Computed values

## tetragonal RaMnBiSb (I4/mmm)
r2SCAN results
formation energy from the elements: -0.71 eV/atom

## Hf2Ta3C4N (I4/mmm)
r2SCAN results
formation energy from the elements: -0.96 eV/atom

## triclinic CsMo3Te6 (P-1), spin-restricted
r2SCAN+rVV10 results
formation energy from the elements: -0.45 eV/atom

## monoclinic Cs2BiInI6 (C2/m)
r2SCAN results
formation energy from the elements: -1.06 eV/atom

## tetragonal TiVCrB2 (P4_2/mnm)
r2SCAN results
formation energy from the elements: -0.69 eV/atom

## hexagonal FeBeB (P-62m)
r2SCAN results
formation energy from the elements: -0.25 eV/atom

## TmAlO3 (Pnma)
PBE results
formation energy from the elements: -3.33 eV/atom

## Ag3I2Br (Immm)
r2SCAN+rVV10 results
formation energy from the elements: -0.31 eV/atom

## KTlCl2 (P4/mmm)
r2SCAN results
formation energy from the elements: -1.71 eV/atom

## orthorhombic ScTi2Al (Cmcm)
PBE results
formation energy from the elements: -0.20 eV/atom

## Mg4SiTe2 (P3m1)
r2SCAN+rVV10 results
formation energy from the elements: -0.61 eV/atom

## rhombohedral palladous chloride (R3m)
PBE results
formation energy from the elements: -0.52 eV/atom
observed: PdCl2 (phase not stated): formation enthalpy -180 kJ/mol (298 K)

## monoclinic K2TaO3(OH) (Cm)
r2SCAN results
formation energy from the elements: -2.36 eV/atom

## alpha-FASI (Amm2)
r2SCAN results
formation energy from the elements: -0.36 eV/atom

## tetragonal lanthanum oxide fluoride (P4/nmm)
r2SCAN results
formation energy from the elements: -4.04 eV/atom
observed: LaOF (R-3m): formation enthalpy -1211 kJ/mol (powder, 298 K, oxide melt drop solution calorimetry)

## cubic NaTl2LuF6 (Fm-3m)
HSE06 results
formation energy from the elements: -2.98 eV/atom

## hexagonal Lu3PtAu2In3 (P-62m)
r2SCAN results
formation energy from the elements: -0.90 eV/atom

## orthorhombic Sr2Mn2SbAs3 (Imm2)
r2SCAN+rVV10 results
formation energy from the elements: -0.93 eV/atom

## trigonal silver bismuth sulphide (P3m1)
r2SCAN+D4 results
formation energy from the elements: -0.32 eV/atom
observed: AgBiS2 (phase not stated): formation enthalpy -118.6 kJ/mol (298 K, EMF)

## rhombohedral KTlAl2O4 (R-3)
r2SCAN results
formation energy from the elements: -2.57 eV/atom

## tetragonal Cs5AuSe2 (P4/nmm)
r2SCAN results
formation energy from the elements: -1.04 eV/atom

## triclinic manganese(II) chromate (P-1)
r2SCAN+U results
formation energy from the elements: -1.94 eV/atom

## monoclinic P3N3Br10 (Cm)
r2SCAN+rVV10 results
formation energy from the elements: -0.26 eV/atom

## tetragonal lithium iron arsenide (P4/nmm)
r2SCAN+rVV10 results
formation energy from the elements: -0.48 eV/atom

## orthorhombic Ba3Zr2O5(O2)2 (Cmce)
r2SCAN+rVV10 results
formation energy from the elements: -3.00 eV/atom

## cubic Zr3Ni8Ga5 (Pm-3m)
PBE results
formation energy from the elements: -0.48 eV/atom

## tetragonal magnesium carbodiimide (I-42d)
PBE results
formation energy from the elements: -0.54 eV/atom
observed: MgCN2 (R-3m): formation enthalpy -61 kcal/mol (298 K)

## hexagonal titanium(III) nitride (P6_3/mmc)
r2SCAN results
formation energy from the elements: -1.87 eV/atom
observed: TiN (Fm-3m): formation enthalpy -337.86 kJ/mol, or -1.7508 eV/atom (298 K)

## hexagonal ScRe3B4 (P6_3/m), spin-restricted
r2SCAN results
formation energy from the elements: -0.46 eV/atom

## monoclinic PaOF3 (C2)
r2SCAN+rVV10 results
formation energy from the elements: -4.02 eV/atom

## orthorhombic Li2CrMoO4 (Imma)
r2SCAN+U results
formation energy from the elements: -2.22 eV/atom

## hexagonal GdPt3Ga6 (P-6m2)
r2SCAN results
formation energy from the elements: -0.64 eV/atom